First-principles data

## rhombohedral Cu6Sn in R-3m
r2SCAN results
lattice constant a: 4.159 Å
lattice constant c: 18.18 Å
density: 9.144 g/cm³
mean distance to the nearest neighbour: 2.458 Å
shortest distance from Sn to its first shell of neighbours: 2.607 Å
longest distance from Sn to its first shell of neighbours: 2.627 Å

## rhombohedral F6GaTl in R-3, -1.5% biaxial strain in the (0001) plane
HSE06 results
lattice constant a: 5.230 Å
lattice constant c: 14.21 Å
density: 5.745 g/cm³
mean distance to the nearest neighbour: 1.931 Å
shortest distance from Tl to its first shell of neighbours: 2.164 Å
longest distance from Tl to its first shell of neighbours: 2.164 Å

## trigonal Sn3Ta2Te10 in P-3m1, +1% biaxial strain in the (0001) plane
r2SCAN+D3(BJ) results
lattice constant a: 4.000 Å
lattice constant c: 33.41 Å
density: 7.152 g/cm³
mean distance to the nearest neighbour: 2.892 Å
shortest distance from Te to its first shell of neighbours: 2.849 Å
longest distance from Te to its first shell of neighbours: 2.923 Å

## tetragonal Ir2NbRu in P4/mmm
r2SCAN results
lattice constant a: 3.885 Å
lattice constant c: 3.907 Å
density: 16.28 g/cm³
mean distance to the nearest neighbour: 2.747 Å

## hexagonal N2Sc3Y in P6_3/mmc, at 8 GPa
r2SCAN results
lattice constant a: 3.177 Å
lattice constant c: 21.57 Å
density: 4.434 g/cm³
mean distance to the nearest neighbour: 2.357 Å
shortest distance from Sc to its first shell of neighbours: 2.177 Å
longest distance from Sc to its first shell of neighbours: 2.258 Å

## triclinic S2SeTe3Zn6 in P1, at 1 GPa
HSE06 results
lattice constant a: 7.082 Å
lattice constant b: 7.099 Å
lattice constant c: 7.099 Å
density: 5.230 g/cm³
mean distance to the nearest neighbour: 2.430 Å
shortest distance from S to its first shell of neighbours: 2.330 Å

## orthorhombic NTa3Zn in Cmcm
r2SCAN results
lattice constant a: 3.165 Å
lattice constant b: 10.76 Å
lattice constant c: 8.309 Å
density: 14.61 g/cm³
mean distance to the nearest neighbour: 2.259 Å
shortest distance from Zn to its first shell of neighbours: 2.627 Å

## orthorhombic AuBiOS in Cmme
r2SCAN results
lattice constant a: 5.650 Å
lattice constant b: 5.671 Å
lattice constant c: 9.215 Å
density: 10.21 g/cm³
mean distance to the nearest neighbour: 2.368 Å
shortest distance from Bi to its first shell of neighbours: 2.349 Å

## CuAlTe2 in I-42d
HSE06 results
lattice constant a: 6.067 Å
lattice constant c: 12.00 Å
density: 5.197 g/cm³
mean distance to the nearest neighbour: 2.611 Å
shortest distance from Cu to its first shell of neighbours: 2.604 Å
longest distance from Cu to its first shell of neighbours: 2.604 Å
expt.: a = 5.976, c = 11.8 Å (chalcopyrite, 298 K), density = 5.5 g/cm³ (chalcopyrite)

## orthorhombic As2Cs3Na6O12Sb in I222
r2SCAN results
lattice constant a: 5.921 Å
lattice constant b: 7.868 Å
lattice constant c: 17.76 Å
density: 4.014 g/cm³
mean distance to the nearest neighbour: 2.066 Å
shortest distance from As to its first shell of neighbours: 1.710 Å

## TeZn
HSE06 results
lattice constant a: 6.144 Å
density: 5.526 g/cm³
mean distance to the nearest neighbour: 2.661 Å
shortest distance from Te to its first shell of neighbours: 2.661 Å
longest distance from Te to its first shell of neighbours: 2.661 Å
expt.: a = 6.101 Å (powder, X-ray diffraction), density = 5.636 g/cm³ (zincblende)

## orthorhombic CrFeIr2 in Pmmm, +3% biaxial strain in the (001) plane
PBEsol results
remark: doubtful
lattice constant a: 2.729 Å
lattice constant b: 3.716 Å
lattice constant c: 5.248 Å
density: 15.36 g/cm³
mean distance to the nearest neighbour: 2.624 Å
shortest distance from Cr to its first shell of neighbours: 2.624 Å

## trigonal HgSeSi in P3m1, at 2 GPa
PBEsol results
lattice constant a: 3.646 Å
lattice constant c: 5.393 Å
density: 8.229 g/cm³
mean distance to the nearest neighbour: 2.610 Å
shortest distance from Se to its first shell of neighbours: 2.535 Å
longest distance from Se to its first shell of neighbours: 2.535 Å

## Co2NiCu3Sn2 in Pm, +0.5% uniaxial strain along [001]
PBEsol results
lattice constant a: 4.622 Å
lattice constant b: 4.220 Å
lattice constant c: 5.342 Å
density: 9.635 g/cm³
mean distance to the nearest neighbour: 2.548 Å
shortest distance from Co to its first shell of neighbours: 2.520 Å

## alpha-O4Sr2V
r2SCAN results
lattice constant a: 3.799 Å
lattice constant c: 12.74 Å
density: 5.243 g/cm³
mean distance to the nearest neighbour: 2.100 Å
shortest distance from Sr to its first shell of neighbours: 2.495 Å
longest distance from Sr to its first shell of neighbours: 2.690 Å
expt.: a = 3.837, c = 12.576 Å (K2NiF4 type, powder, X-ray and neutron diffraction)

## BaAs2O6 in C2/c, +0.75% uniaxial strain along [001]
HSE06 results
lattice constant a: 7.408 Å
lattice constant b: 17.79 Å
lattice constant c: 5.039 Å
density: 4.935 g/cm³
mean distance to the nearest neighbour: 1.848 Å
shortest distance from O to its first shell of neighbours: 1.652 Å

## C18H8N4O2 in C2/m, at 4 GPa
HSE06+D3 results
lattice constant a: 9.942 Å
lattice constant b: 15.57 Å
lattice constant c: 3.496 Å
density: 1.917 g/cm³
mean distance to the nearest neighbour: 1.196 Å
shortest distance from O to its first shell of neighbours: 1.228 Å
expt.: C18H8N4O2 (C2/m): a = 10.591, b = 16.035, c = 3.802 Å (296 K, X-ray diffraction, on the paper's own axes)

## β-Cl3NY2, +1.2% uniaxial strain along [010]
r2SCAN results
lattice constant a: 15.69 Å
lattice constant b: 3.871 Å
lattice constant c: 10.49 Å
density: 3.591 g/cm³
mean distance to the nearest neighbour: 2.507 Å
shortest distance from N to its first shell of neighbours: 2.234 Å

## tetragonal Ca2Ge3MgPt4 in P-4m2
r2SCAN results
lattice constant a: 4.209 Å
lattice constant c: 10.68 Å
density: 9.681 g/cm³
mean distance to the nearest neighbour: 2.637 Å
shortest distance from Ge to its first shell of neighbours: 2.428 Å
longest distance from Ge to its first shell of neighbours: 2.595 Å

## rhombohedral OTi3 in R32, at 6 GPa
r2SCAN results
lattice constant a: 5.079 Å
lattice constant c: 28.31 Å
density: 5.029 g/cm³
mean distance to the nearest neighbour: 2.051 Å
shortest distance from O to its first shell of neighbours: 2.050 Å
longest distance from O to its first shell of neighbours: 2.055 Å

## SrMnIrAs2 in F222
PBEsol results
lattice constant a: 5.596 Å
lattice constant b: 5.598 Å
lattice constant c: 12.28 Å
density: 8.366 g/cm³
mean distance to the nearest neighbour: 2.599 Å
shortest distance from Ir to its first shell of neighbours: 2.437 Å

## LaCN2Cl in P21/m, -3.6% biaxial strain in the (001) plane
PBEsol results
lattice constant a: 5.117 Å
lattice constant b: 3.841 Å
lattice constant c: 7.723 Å
density: 4.773 g/cm³
mean distance to the nearest neighbour: 1.823 Å
shortest distance from Cl to its first shell of neighbours: 2.996 Å
expt.: LaCN2Cl (P21/m): a = 5.33, b = 4.03, c = 7.545 Å (single crystal, 293 K, single-crystal X-ray diffraction, on the paper's own axes)

## monoclinic CGeSi4Sn2 in Pm, at 4.5 GPa
r2SCAN results
lattice constant a: 6.616 Å
lattice constant b: 3.835 Å
lattice constant c: 6.689 Å
density: 4.533 g/cm³
mean distance to the nearest neighbour: 2.176 Å
shortest distance from Si to its first shell of neighbours: 1.915 Å

## NpRu2 in Fd-3m
PBEsol results
lattice constant a: 7.351 Å
density: 14.69 g/cm³
mean distance to the nearest neighbour: 2.749 Å
expt.: a = 7.446 Å (diffraction)